Simulation summary

compound	space group	case	theory	result	experiment
Tl2Hg3S4	C2/c	on the r2SCAN+rVV10 structure	G0W0@r2SCAN	calculated band gap 2.5 eV	optical gap = 2.05 eV (at an unstated temperature)
α-Fe2O3	-	-	PBE	bulk modulus 171 GPa	bulk modulus = 199 GPa (hematite, isothermal, pressure derivative assumed 4, powder XRD)